[PET-OMAD-S (machine-learned potential)] L12-ordered Au3Cu, -1% axial strain in the [001] direction: frequency of the lowest Γ-point optical mode (negative values denote imaginary frequencies) = 84.28 1/cm
[DFT (PBEsol)] TaS2, two-dimensional structure: electronic density of states near the Fermi level (within about 0.2 eV) = 0.735 states/eV per atom, average two-dimensional elastic modulus E2D = 107.3 N/m
[DFT (PBEsol)] cubic Mo4GaSe8 (F-43m): V/N = 19.9 Å³/atom [expt.: volume = 20.28 Å³/atom (300 K, diffraction)]
[r2SCAN meta-GGA] In2Ge2O7 (Fd-3m), +1% biaxial strain in the (001) plane: theoretical lowest direct bandgap = 1.881 eV [expt.: unstrained In2Ge2O7 (C2/m): band gap = 4.43 eV]
[r2SCAN meta-GGA] hexagonal PbSrTi2O6 (P-6m2): direction-averaged hole mass mh (harmonic mean) = 2.289 m0
[DFT (PBEsol)] trigonal Pb6S5Se (P-3m1): C33 = 84.30 GPa, C44 = 50.21 GPa, Voigt-Reuss-Hill Poisson ratio ν_VRH = 0.266, speed of sound (longitudinal, polycrystalline) = 3.600 km/s, speed of sound (shear waves, polycrystal) = 2.033 km/s, θD^el = 226.8 K
[MACE-MPA-0 (machine-learned potential)] cubic CaGa5 (F-43m): speed of sound (longitudinal, polycrystalline) = 3.095 km/s, speed of sound (shear waves, polycrystal) = 1.189 km/s, θD^el = 147.1 K
[PBE+D3] rhombohedral HAsS3 (R-3) (remark: without LO-TO splitting): highest phonon wavenumber at q = 0 (without LO–TO splitting) = 929 1/cm
[r2SCAN meta-GGA] orthorhombic LuCoSi2O7 (Cmme): magnetic moment per atom = 0.00 μB per atom
[DFT (PBEsol)] rhombohedral ordered Hf0.6Zr0.4C (R-3m), +3.6% shear, axes [0001] and [1-100]: electronic density of states near the Fermi level (within about 0.2 eV) = 0.144 states/eV per atom, strain energy Es = 9.881 meV/atom, shear stress σs = 7.180 GPa
[BLYP] BaSrTi2O6 (Imm2): theoretical electronic band gap = 2.27 eV [expt.: Ba0.5Sr0.5TiO3 (alloy, Pm-3m): optical gap = 3.96 eV (film)]
[PET-MAD-S 1.6 (machine-learned potential)] monoclinic ZrTa2Nb3N6 (Cm), +1.5% uniaxial deformation along [001], cell otherwise fixed: strain energy Es = 3.554 meV/atom, uniaxial stress σ (positive in tension) = 6.821 GPa
[DFT (PBEsol)] GeSSe, two-dimensional structure, isotropic in-plane strain of -1.5% (remark: doubtful: the k-mesh, or the interpolation on it, may be too coarse): strain energy Es = 4.662 meV/atom, average in-plane stress σ2D (+ tensile, − compressive) = -0.921 N/m
[DFT (PBE)] monoclinic ordered TiNiGe0.5Si1.5 (Pm), +2% axial strain in the [100] direction: electronic density of states near the Fermi level (within about 0.2 eV) = 0.622 states/eV per atom, strain energy Es = 2.695 meV/atom, uniaxial stress σ (positive in tension) = 3.282 GPa
[MS2] zinc-blende BN: theoretical electronic band gap = 4.95 eV [expt.: band gap = 6.1 eV (cubic, single crystal, indirect, absorption onset, reflectance and transmittance)]
[MACE-MPA-0 (machine-learned potential)] monoclinic ordered ScSbSe0.5Te2.5 (Pm) (remark: doubtful: it includes the strain energy of another functional's geometry): heat of formation = -0.73 eV per atom